DFT results

Task: estimate the HSE06 result for a neutral Cu interstitial defect (Cu$_{i}$) in BaSrTe$_{2}$ in R$\bar{3}$m (periodic cell with 28 atoms).
Answer: theoretical largest eigenvalue gap in the neighborhood of the Fermi level 2.239 eV and theoretical highest occupied to lowest unoccupied eigenvalue gap 0.000 eV

Task: estimate the r²SCAN result for Zr substituting for Ti in Ti2SnO6 in P-31m (1 in 6).
Answer: theoretical largest eigenvalue gap in the neighborhood of the Fermi level 2.409 eV and theoretical highest occupied to lowest unoccupied eigenvalue gap 2.409 eV

Task: estimate the mTASK result for Ag4HgGe2S7 in Cc.
Answer: theoretical largest eigenvalue gap in the neighborhood of the Fermi level 1.581 eV and theoretical highest occupied to lowest unoccupied eigenvalue gap 1.581 eV

Q: What does HSE06 give for Br at the O position (Br$_{O}$) (site 1 of 2) in hexagonal barium titanate in P6$_{3}$/mmc (1/18 substitution) (remark: doubtful: a missing or small moment may come from starting with too little spin, or none)?
A: The theoretical largest eigenvalue gap in the neighborhood of the Fermi level is 2.983 eV.
Measurements on undoped BaTiO3 (tetragonal, P4mm) find a band gap of 3.3 eV.

Task: estimate the HSE06 result for Zn$_{2}$Si$_{2}$P$_{3}$As in C2.
Answer: theoretical largest eigenvalue gap in the neighborhood of the Fermi level 1.918 eV and theoretical highest occupied to lowest unoccupied eigenvalue gap 1.918 eV

Task: estimate the LC-ωPBE result for CaGa$_{4}$O$_{7}$ in C2/c.
Answer: theoretical largest eigenvalue gap in the neighborhood of the Fermi level 10.09 eV and theoretical highest occupied to lowest unoccupied eigenvalue gap 10.09 eV

Task: estimate the HSE06 result for a neutral Mg interstitial in MgCd4SeTe4 in Cm (30-atom cell).
Answer: theoretical largest eigenvalue gap in the neighborhood of the Fermi level 0.886 eV and theoretical highest occupied to lowest unoccupied eigenvalue gap 0.867 eV

Q: What does HSE06 give for Cd substituting for Hg (site 2 of 2) in Hg2Zn3Se4Te in Cm (1 in 6)?
A: The theoretical largest eigenvalue gap in the neighborhood of the Fermi level is 0.806 eV and the theoretical highest occupied to lowest unoccupied eigenvalue gap is 0.806 eV.

Q: What does GW (G0W0 from PBE) give for a neutral O vacancy (site 4 of 5) in Cs2Se2O5 in P1 (27-atom cell)?
A: The theoretical largest eigenvalue gap in the neighborhood of the Fermi level is 4.555 eV and the theoretical highest occupied to lowest unoccupied eigenvalue gap is 4.555 eV.

Q: What does r²SCAN+rVV10 give for Rb$_{2}$MnSe$_{2}$ in Ibam (remark: not the ground state)?
A: The theoretical largest eigenvalue gap in the neighborhood of the Fermi level is 1.840 eV and the theoretical highest occupied to lowest unoccupied eigenvalue gap is 1.840 eV.

Q: What does HSE06 give for a neutral O vacancy (V$_{O}$) (site 2 of 2) in Tl$_{2}$CO$_{3}$ (thallium carbonate) in C2/m (periodic cell with 36 atoms)?
A: The theoretical largest eigenvalue gap in the neighborhood of the Fermi level is 2.201 eV and the theoretical highest occupied to lowest unoccupied eigenvalue gap is 2.201 eV.

Q: What does r²SCAN+rVV10 give for Rh substituting for Nb in ferroelectric LiNbO3 in R3c (1 in 8)?
A: The theoretical largest eigenvalue gap in the neighborhood of the Fermi level is 1.438 eV and the theoretical highest occupied to lowest unoccupied eigenvalue gap is 0.000 eV.
In experiments on undoped LiNbO3 (trigonal, R3c), the band gap is 4.2 eV (single crystal).

Q: What does HSE12s give for Si at the Ge position (Si$_{Ge}$) in Cu$_{2}$ZnGeTe$_{4}$ in I$\bar{4}$2m (1/4 substitution)?
A: The theoretical largest eigenvalue gap in the neighborhood of the Fermi level is 0.509 eV and the theoretical highest occupied to lowest unoccupied eigenvalue gap is 0.509 eV.

Task: estimate the HSE03 result for a neutral P-on-As antisite defect (P$_{As}$) (site 3 of 5) in In$_{2}$Al$_{5}$P$_{2}$As$_{5}$ in Cm (periodic cell with 42 atoms).
Answer: theoretical largest eigenvalue gap in the neighborhood of the Fermi level 1.542 eV and theoretical highest occupied to lowest unoccupied eigenvalue gap 1.542 eV

Q: What does LDA give for a neutral Se-on-Te antisite defect (Se$_{Te}$) in Zn$_{4}$Se$_{3}$Te in I$\bar{4}$2m (periodic cell with 32 atoms)?
A: The theoretical largest eigenvalue gap in the neighborhood of the Fermi level is 1.032 eV and the theoretical highest occupied to lowest unoccupied eigenvalue gap is 1.032 eV.

Q: What does HSE06 give for Pd at the Sn position (Pd$_{Sn}$) in Sr$_{2}$SnO$_{4}$ (strontium orthostannate) in Cmce (1/4 substitution)?
A: The theoretical largest eigenvalue gap in the neighborhood of the Fermi level is 3.421 eV and the theoretical highest occupied to lowest unoccupied eigenvalue gap is 3.421 eV.
Measurements on undoped Sr2SnO4 (Cmce) find an optical gap of 4.6 eV (roughly, at an unstated temperature, by optical absorption).

Q: What does HISS give for Mo at the Mg position (Mo$_{Mg}$) in trirutile magnesium tantalate (1/4 substitution)?
A: The theoretical largest eigenvalue gap in the neighborhood of the Fermi level is 2.307 eV, the theoretical highest occupied to lowest unoccupied eigenvalue gap is 1.090 eV and the total magnetic moment per cell is 2 Bohr magnetons.
In experiments on undoped MgTa2O6 (P42/mnm), the band gap is 4.28 eV (absorption edge in optical transmission).

Q: What does HSE06 give for Ag at the Hg position (Ag$_{Hg}$) in Cs$_{2}$K$_{2}$HgSb$_{2}$ in R$\bar{3}$m (1/4 substitution)?
A: The theoretical largest eigenvalue gap in the neighborhood of the Fermi level is 0.833 eV, the total magnetic moment per cell is 1 Bohr magnetons and the maximum site-projected spin moment is 0.237 Bohr magnetons.

Task: estimate the HSE06 result for Na$_{2}$ScCrO$_{4}$ in P2/m.
Answer: theoretical largest eigenvalue gap in the neighborhood of the Fermi level 4.297 eV, theoretical highest occupied to lowest unoccupied eigenvalue gap 4.297 eV and maximum site-projected spin moment 2.880 Bohr magnetons

Q: What does HSE06+D3 give for ICl in Cm?
A: The theoretical largest eigenvalue gap in the neighborhood of the Fermi level is 3.168 eV and the theoretical highest occupied to lowest unoccupied eigenvalue gap is 3.168 eV.

Task: estimate the HSE06 result for N at the O position (N$_{O}$) in CaOF in C2/m (dopant: N, 12.5%).
Answer: theoretical largest eigenvalue gap in the neighborhood of the Fermi level 2.527 eV, theoretical highest occupied to lowest unoccupied eigenvalue gap 2.527 eV, total magnetic moment per cell 1 Bohr magnetons and maximum site-projected spin moment 0.380 Bohr magnetons

Task: estimate the LDA result for Ga$_{2}$Al$_{3}$P$_{5}$ in R3m.
Answer: theoretical largest eigenvalue gap in the neighborhood of the Fermi level 1.440 eV and theoretical highest occupied to lowest unoccupied eigenvalue gap 1.440 eV

Task: estimate the HSE06 result for Te at the Se position (Te$_{Se}$) in Ba$_{2}$TiS$_{3}$Se in Immm (1/5 substitution).
Answer: theoretical largest eigenvalue gap in the neighborhood of the Fermi level 0.413 eV and theoretical highest occupied to lowest unoccupied eigenvalue gap 0.413 eV

Task: estimate the PBEsol0 result for a neutral La vacancy (V$_{La}$) in KLaGeS$_{4}$ in P2$_{1}$ (periodic cell with 28 atoms).
Answer: theoretical largest eigenvalue gap in the neighborhood of the Fermi level 2.856 eV, total magnetic moment per cell 1 Bohr magnetons and maximum site-projected spin moment 0.161 Bohr magnetons
In the lab, undoped KLaGeS4 (monoclinic, P21) shows a band gap of 3.4 eV.

Q: What does r²SCAN+D4 give for a neutral Cd vacancy (V$_{Cd}$) in sodalite-type Cd$_{4}$Al$_{6}$O$_{12}$S (periodic cell with 46 atoms)?
A: The theoretical largest eigenvalue gap in the neighborhood of the Fermi level is 2.765 eV and the theoretical highest occupied to lowest unoccupied eigenvalue gap is 0.000 eV.

Q: What does PBE0 give for C54 RuAl$_{2}$?
A: The theoretical largest eigenvalue gap in the neighborhood of the Fermi level is 1.284 eV and the theoretical highest occupied to lowest unoccupied eigenvalue gap is 1.284 eV.
In experiments on it, the band gap is 0.3 eV (polycrystal, 95% dense, Arrhenius fit of resistivity above 500 K).

Task: estimate the HSE06 result for P substituting for O in KO2Cl in Cmcm (6.25% P) (remark: doubtful).
Answer: theoretical largest eigenvalue gap in the neighborhood of the Fermi level 2.110 eV

Task: estimate the HSE06 result for a neutral Mg vacancy (site 1 of 2) in Mg3HfTi2N6 in C2/m (48-atom cell).
Answer: theoretical largest eigenvalue gap in the neighborhood of the Fermi level 1.702 eV and theoretical highest occupied to lowest unoccupied eigenvalue gap 0.000 eV

Task: estimate the DD-r²SCANH result for S substituting for Se (site 1 of 2) in BPSe4 in P222 (1 in 32).
Answer: theoretical largest eigenvalue gap in the neighborhood of the Fermi level 2.938 eV and theoretical highest occupied to lowest unoccupied eigenvalue gap 2.938 eV

Q: What does LDA give for Rb$_{2}$AgAsS$_{4}$ in P$\bar{1}$?
A: The theoretical largest eigenvalue gap in the neighborhood of the Fermi level is 1.434 eV and the theoretical highest occupied to lowest unoccupied eigenvalue gap is 1.434 eV.

Q: What does DD-r²SCANH give for Ba at the Sr position (Ba$_{Sr}$) (site 2 of 2) in Sr$_{4}$Hf$_{3}$ZrO$_{12}$ in P$\bar{1}$ (1/8 substitution)?
A: The theoretical largest eigenvalue gap in the neighborhood of the Fermi level is 6.639 eV and the theoretical highest occupied to lowest unoccupied eigenvalue gap is 6.639 eV.

Q: What does HSE06 give for RbInW$_{2}$O$_{8}$ in P$\bar{3}$m1?
A: The theoretical largest eigenvalue gap in the neighborhood of the Fermi level is 6.338 eV and the theoretical highest occupied to lowest unoccupied eigenvalue gap is 6.338 eV.